First-principles data

formula & symmetry & case & functional & remark & result & measured \\
\hline
frankdicksonite (BaF$_2$) & - & -2.4% [001] uniaxial strain & GLLB-SC & - & calculated energy band gap 12.65 eV & unstrained BaF2 (Fm-3m): band gap 10.6 eV (probably a direct gap, at 298 K, by two-photon absorption) \\
HfSiC$_2$ & #160 & +1% [0001] uniaxial strain & DFT (PBEsol) & - & stiffness matrix element C11 293.5 GPa; stiffness matrix element C12 95.48 GPa; stiffness matrix element C13 92.33 GPa; stiffness matrix element C33 367.3 GPa; stiffness matrix element C44 -18.11 GPa & - \\
NiAs-type MgS & P63/mmc & - & DFT-LDA & without LO-TO splitting & highest Γ-point phonon frequency 421 cm⁻¹ & MgS (Fm-3m): highest zone-centre phonon 240 cm⁻¹ (infrared spectroscopy) \\
ordered In$_{0.5}$Al$_{0.5}$P & #115 & -3.6% [100] uniaxial strain & DFT (PBEsol) & - & strain energy 10.14 meV/atom; σ (uniaxial, tension positive) -3.981 GPa & - \\
MoWC & #119 & - & DFT (PBEsol) & - & density of states within about 0.2 eV of the Fermi energy 0.403 states/eV per atom; VRH shear modulus G 190.3 GPa; Young's modulus (Voigt–Reuss–Hill average) 475.8 GPa; stiffness matrix element C11 712.4 GPa; stiffness matrix element C12 113.5 GPa; stiffness matrix element C13 175.5 GPa & - \\
Li & #225 & - & PW91 & - & atomic volume 20.3 Å3/atom & volume 21.35 Å³/atom (diffraction) \\
Ga2PAs & R-3m & - & DFT (PBEsol) & - & heat of formation -0.06 eV/atom & - \\
MgCN2 & R-3m & +2.4% biaxial strain in the (0001) plane & DFT (PBE) & - & atomic volume 11.8 Å3/atom & - \\
HfZrNb2N4 & I-4m2 & - & DFT (PBEsol) & - & calculated energy band gap 0.00 eV & - \\
rock-salt SnTe & Fm-3m & on the lattice of PbTe & DFT (PBEsol) & - & mean nearest-neighbour distance 3.221 Å; average distance from the Sn site to its 6 nearest neighbors 3.221 Å & - \\
rutile GeO$_2$ & - & pressurized to 12 GPa & PET-OMAD-S (machine-learned potential) & - & VRH shear modulus G 86.53 GPa; Young's modulus (Voigt–Reuss–Hill average) 235.6 GPa; stiffness matrix element C11 306.1 GPa; stiffness matrix element C12 298.4 GPa; stiffness matrix element C13 196.1 GPa; stiffness matrix element C33 594.9 GPa & GeO2 (P42/mnm) at ambient pressure: C13 187.4 GPa (single crystal, ultrasonics); GeO2 (rutile structure, P42/mnm) at ambient pressure: shear modulus 150.8 GPa (298 K, isotropic average), C11 337.2 GPa (298 K), C12 188.2 GPa (298 K), C33 599.4 GPa (298 K); GeO2 (tetragonal, P42/mnm) at ambient pressure: Young's modulus 378 GPa \\
B2 PdCu & #221 & - & DFT (PBE) & doubtful & density of states within about 0.2 eV of the Fermi energy 0.686 states/eV per atom & - \\
CsCl-type AuMg & - & - & PET-OMAD-S (machine-learned potential) & - & VRH shear modulus G 31.75 GPa; Young's modulus (Voigt–Reuss–Hill average) 84.76 GPa; stiffness matrix element C11 104.0 GPa; stiffness matrix element C12 76.36 GPa; stiffness matrix element C44 54.80 GPa; Poisson's ratio (Hill) 0.335 & - \\
ZrSiO$_4$ & #141 & - & DFT (PBEsol) & doubtful & conduction-band effective mass 7.58 m0 & - \\
GaAs & - & ε = +2.4% along [110], all other strain components zero & DFT (PBE) & - & calculated minimum direct energy gap 0.145 eV & unstrained GaAs (cubic, F-43m): band gap 1.4 eV (298 K) \\
rutile PtO2 & P42/mnm & - & DFT (PBE) & - & density of states within about 0.2 eV of the Fermi energy 0.538 states/eV per atom & - \\
rock-salt LaP & #225 & pressurized to 2 GPa & DFT (PBEsol) & - & length of lattice vector a 5.928 Å; ρ$_{calc}$ 5.416 g cm⁻³; mean nearest-neighbour distance 2.964 Å; shortest bond length from P to its first coordination sphere 2.964 Å; maximum distance from P to its first-shell neighbors 2.964 Å; volume change -2.418 % & LaP (Fm-3m) at ambient pressure: a = 6.025 Å (X-ray diffraction); LaP (cubic, Fm-3m) at ambient pressure: density 5.18 g/cm³ \\
W$_3$ZrN$_4$ & #221 & - & DFT (PBE) & - & atomic volume 10.8 Å3/atom & - \\
LaRbO$_2$ & #166 & - & DFT (PBEsol) & without LO-TO splitting & highest Γ-point phonon frequency 411 cm⁻¹ & - \\
WC-type HfS & - & - & PET-OMAD-S (machine-learned potential) & - & stiffness matrix element C44 140.8 GPa; Poisson's ratio (Hill) 0.226; longitudinal wave velocity of the polycrystalline aggregate 5.334 km s⁻¹; v$_t$ (polycrystal) 3.175 km s⁻¹; Debye temperature from elastic constants 409.9 K & - \\
BeSO4 & I-4 & - & DFT (PBEsol) & - & bulk modulus K 32 GPa & - \\
2H-ZnS & - & - & DFT (PBEsol) & - & lowest Γ-point phonon frequency excluding acoustic modes (imaginary reported as negative) 68.76 cm⁻¹; average lattice thermal conductivity at room temperature 42.08 W m-1 K-1; in-plane (⊥ c) lattice thermal conductivity at room temperature 41.88 W m-1 K-1; phonon thermal conductivity along the c-axis at room temperature 42.49 W m-1 K-1; directionally averaged lattice thermal conductivity at room temperature without isotope scattering 48.08 W m-1 K-1 & ZnS (phase not stated): thermal conductivity 27 W/(m K) (grade ZnS(m)); ZnS (sphalerite, F-43m): thermal conductivity 26.6 W/(m K); ZnS (wurtzite, P63mc): thermal conductivity 27 W/(m K) (in the basal plane) \\
KMgP & P4/nmm & - & PET-MAD-S 1.6 (machine-learned potential) & - & average lattice thermal conductivity at room temperature 4.619 W m-1 K-1; in-plane (⊥ c) lattice thermal conductivity at room temperature 5.792 W m-1 K-1; phonon thermal conductivity along the c-axis at room temperature 2.274 W m-1 K-1; directionally averaged lattice thermal conductivity at room temperature without isotope scattering 4.697 W m-1 K-1 & - \\
AlB2-type MgB$_2$ & - & -1.5% [11-20] uniaxial strain & RPBE & - & atomic volume 9.8 Å3/atom & unstrained MgB2 (P6/mmm): volume 9.68 Å³/atom (diffraction) \\
K$_2$S & #225 & pressurized to 8 GPa & DFT (PBE) & - & atomic volume 26.8 Å3/atom & K2S (Fm-3m) at ambient pressure: volume 33.65 Å³/atom (diffraction) \\
WNbCSi & P3m1 & - & DFT (PBEsol) & without LO-TO splitting & highest Γ-point phonon frequency 645 cm⁻¹ & - \\
BaAlGeH & P3m1 & - & DFT (PBEsol) & - & length of lattice vector a 4.330 Å; lattice parameter c 5.103 Å; ρ$_{calc}$ 4.770 g cm⁻³; mean nearest-neighbour distance 2.148 Å; shortest bond length from H to its first coordination sphere 1.741 Å; maximum distance from H to its first-shell neighbors 1.741 Å & a = 4.345, c = 5.216 Å (300 K, diffraction) \\
L12 Pt3Ag & Pm-3m & - & r2SCAN meta-GGA & - & room-temperature resistivity 8.7 μΩ-cm & - \\
Ca$_2$NH & #166 & - & HSE06@PBE & - & calculated minimum direct energy gap 3.210 eV & - \\
NbTiSiGe & #35 & - & PET-OMAD-S (machine-learned potential) & - & heat of formation -0.46 eV/atom & - \\
cubic TiC & - & - & DFT (PBE) & - & atomic volume 10.2 Å3/atom & volume 10.13 Å³/atom (diffraction) \\
RbKTe & F-43m & - & DFT (PBE) & - & conduction-band effective mass 0.30 m0 & - \\